First-principles data

With PBE+U, we obtain for CsCuCrF6 in C2/c a cell parameter a of 10.24 Å, a unit-cell parameter b of 10.76 Å, a cell length c of 7.225 Å and a β angle of the conventional unit cell of 132.7 deg.

Calculations on Ni₆Li₆Zn₂SnGe in Fmm2, No. 42 (in the Pt₆Li₆Zn₂SnGe lattice) with LDA yield a calculated electronic band gap of 0.00 eV.

Calculations on TaP in P-6m2 with PBE yield an average DOS within approximately ±0.2 eV of the Fermi level of 0.149 states/eV per atom and a Fermi-surface average of vF of 3.960 10⁵ m/s.

Calculations on KLuS2 in R-3m with PBE0@PBE yield a calculated electronic band gap of 4.13 eV. Measurements on it find an optical gap of 4.03 eV (at room temperature, by photoluminescence excitation, on Eu-doped single-crystalline platelets).

Calculations on In₃Ga₃P₂As₄ in Pm, No. 6 with vdW-DF yield a V/N of 27.4 Å³/atom.

Calculations on SnSi₅C₄Ge₂ in P3m1, No. 156 (uniaxial [11̄00] strain of -1.2%) with PBE yield a mean lateral strain ε_lat of 0.283 %.

With PBEsol, we obtain for a 2D slab of SnHfS₄ (remark: doubtful: the gap is so narrow that the bands may be inverted) an effective mass of electrons of 0.33 m_e.

With PET-OMat-S (machine-learned potential), we obtain for HfTi3Ge4Si4 in C2 (remark: without LO-TO splitting) an ω_max(Γ) of 363 1/cm.